At the r2SCAN meta-GGA level, ScAlTeO6 (space group P312) shows a computed electronic band gap of 3.9 eV.

When UCoGa5 (P4/mmm) is measured, the band gap is 0 eV (a metal, no gap). At the r2SCAN meta-GGA level, UCoGa$_5$ (space group P4/mmm) shows a computed electronic band gap of 0.0 eV.

As measured, PbSnS3 (Pnma) has a band gap of 1.05 eV (orthorhombic). According to HSE06 hybrid DFT, suredaite (PbSnS$_3$) has a computed electronic band gap of 1.6 eV.

At the DFT (PBE) level, LiBaPt (space group P6$_3$/mmc) shows a computed electronic band gap of 0.0 eV.

At the HSE06 hybrid DFT level, Th$_5$O$_6$Se$_4$ (space group I4/mmm) shows a computed electronic band gap of 1.8 eV.

According to HSE06 hybrid DFT, TlBiO$_2$Cl$_2$ (space group Pmma) has a computed electronic band gap of 1.8 eV.

At the DD-r2SCANH with spin-orbit coupling level, LiBr·H$_2$O (space group Cmcm) shows a computed electronic band gap of 7.5 eV.

At the HSE06 hybrid DFT level, BaSbO$_2$Cl (space group P4/nmm) shows a computed electronic band gap of 1.8 eV.

At the GW (G0W0 from r2SCAN) level, Ca$_2$(CN$_2$)Cl$_2$ (space group C2/m) shows a computed electronic band gap of 7.2 eV.

At the HSE06 hybrid DFT level, sodium orthotantalate (space group C2/c) shows a computed electronic band gap of 6.4 eV.

In the lab, ThGa2 (Cc type, tetragonal, I41/amd) shows a band gap of 0 eV (a metal, no gap). According to DFT (PBE), ThGa$_2$ (space group P4/nmm) has a computed electronic band gap of 0.0 eV.

At the r2SCAN meta-GGA level, PbFCl-type strontium fluoride iodide shows a computed electronic band gap of 5.1 eV.

According to r2SCAN meta-GGA, Li2URh2 (space group I4/mmm) has a computed electronic band gap of 0.0 eV.

According to DFT (PBEsol), SmCdSn (space group Pnma) (remark: 4f levels left out) has a computed electronic band gap of 0.0 eV.

At the HSE06+D3 level, Al$_3$AsSe$_3$ (space group Cm) shows a computed electronic band gap of 1.9 eV.

According to r2SCAN+rVV10, LiAlPH (space group P3m1) has a computed electronic band gap of 2.3 eV.

According to HSE06 hybrid DFT, aluminium tetraoxycarbide (space group Cmc2$_1$) has a computed electronic band gap of 5.2 eV.

According to r2SCAN meta-GGA, potassium pentafluorotellurate(IV) (space group P4/nmm) has a computed electronic band gap of 5.7 eV.

In the lab, CsH (Fm-3m) shows a band gap of 4.4 eV (at zero pressure). According to HSE06 hybrid DFT, rocksalt caesium hydride (space group Fm-3m) has a computed electronic band gap of 3.2 eV.

According to HSE06+D3, LiSrBi (space group Pnma) has a computed electronic band gap of 0.9 eV.

Experiment gives Zn2PN3 (Cmc21) a band gap of 3.8 eV (powder, 295 K, diffuse reflectance). At the r2SCAN meta-GGA level, Zn2PN3 (space group Cmc21) shows a computed electronic band gap of 3.1 eV.

According to r2SCAN+rVV10, Cs$_2$CaI$_4$ (space group I4/mmm) has a computed electronic band gap of 4.1 eV.

According to HSE06 hybrid DFT, Cs$_2$PO$_3$ (space group C2/m) has a computed electronic band gap of 5.1 eV.

According to DFT (PBE), C15 Laves phase BaPd$_2$ has a computed electronic band gap of 0.0 eV.